Within DFT-LDA, intermetallic IrRh2Co3 in Cm, monoclinic (+2.25% [010]/[001] shear strain) is found to have a magnetic moment of 0.8 μ_B/atom. TaWMo2Se8 in Pmm2 (+2.25% biaxial strain in the (010) plane) was studied in r²SCAN, where its N(E) within ~0.4 eV of EF equals 0.224 states/eV per atom. Within r²SCAN, Ga3SbS4 in I4/mmm (-3% biaxial strain in the (001) plane) is found to have a volume of 19 Å3/atom. Within GGA-PBEsol, Ge2Bi2Te5 in Cm is found to have a me* of 0.16 mₑ. Within GGA-PBE, MgCd2HgSe4 (magnesium cadmium mercury selenide) in Pmm2, orthorhombic (+3% uniaxial deformation along [010]) is found to have a volume of 30 Å3/atom. fluorite-type NiSi2 was studied in DFT-LDA, where its lattice parameter a equals 5.355 Å, its theoretical density equals 4.968 g/cc and its average nearest-neighbor distance equals 2.319 Å. Experiment gives it a = 5.406 Å (cubic Fm-3m, diffraction) and a density of 4.828 g/cm³ (X-ray). TiNbCN in P-6m2 was studied in GGA-PBEsol (remark: without LO-TO splitting), where its highest optical phonon frequency at Γ equals 701 cm⁻¹. intermetallic Fe2PtCo in Cmmm, orthorhombic was studied in GGA-PBEsol, where its magnetic moment equals 1.8 μ_B/atom. Within PET-MAD-S 1.6 (machine-learned potential), LiYF4 in R-3m is found to have a K0 of 56 GPa. In experiments on LiYF4 (I41/a), the bulk modulus is 81 GPa. Within r²SCAN+D3(BJ), a nanosheet of SSb2SeTe (biaxial in-plane strain ε = +1.5%) (remark: doubtful) is found to have an E_vac − E_VBM of 5.2 eV. intermetallic Au3AgCu4Sn4 in Amm2, orthorhombic was studied in SevenNet-l3i5 (machine-learned potential), where its E_form equals -0.1 eV per atom. Within r²SCAN, ε-FeSi in P2_13, cubic (+1.6% uniaxial deformation along [111]) is found to have a wavenumber of the lowest-lying optical phonon at the Brillouin zone centre (negative if imaginary) of 228.9 cm⁻¹. Li2Co3TaO8 (lithium cobalt tantalum oxide) in R-3m, rhombohedral was studied in GGA-PBE, where its theoretical density equals 5.986 g/cc, its average nearest-neighbor distance equals 1.932 Å, its lattice parameter a equals 5.838 Å, its c-axis length equals 14.09 Å and its average of the 6 shortest interatomic distances from the Ta site equals 2.007 Å. Within GGA-PBE, MgTe (magnesium telluride) in P6_3mc, hexagonal (under 3 GPa) is found to have a relative volume variation of -7.233 %. NaCuO in I4/mmm (-3% uniaxial strain along [100]) was studied in GGA-PBE, where its calculated Eg equals 1.2 eV. Zn3InScO6 (zinc indium scandium oxide) in R3m, rhombohedral (lattice parameters set to Zn3InAlO6 values) was studied in GGA-PBEsol, where its average nearest-neighbor distance equals 1.943 Å and its average of the 5 shortest interatomic distances from the Sc site equals 1.962 Å. Within DFT-LDA, wurtzite AlN (+1.6% uniaxial deformation along [0001], cell otherwise fixed) is found to have a me* of 0.31 mₑ. Within GFN1-xTB (tight binding), CN2Ti3 in P-3m1, trigonal (biaxially strained by +0.5% in the (0001) plane) is found to have a wavenumber of the lowest-lying optical phonon at the Brillouin zone centre (negative if imaginary) of 119.4 cm⁻¹. B2 BeCo was studied in MACE-MPA-0 (machine-learned potential), where its volume equals 9 Å3/atom. When it is measured, the volume is 8.85 Å³/atom (diffraction). S2SeSn2Te in P3m1, trigonal (biaxially strained by -1% in the (0001) plane) was studied in r²SCAN+rVV10, where its calculated Eg equals 0.0 eV. ZrCl3 (zirconium chloride) in P6_3/mcm, hexagonal (biaxially strained by +1.6% in the (0001) plane) was studied in DFT-LDA, where its volume equals 24 Å3/atom. When unstrained ZrCl3 (C2/m) is measured, the volume is 40.84 Å³/atom (diffraction). Ge2N4Ti in R3m, rhombohedral was studied in GGA-PBE, where its volume equals 11 Å3/atom. A nanosheet of SnSc2Se4 (tin scandium selenide) was studied in rev-vdW-DF2, where its E_form equals -1.3 eV per atom. Within GGA-PBEsol, I2LiN2Sc in P2_1/c, monoclinic is found to have a N(E) within ~0.4 eV of EF of 0.339 states/eV per atom.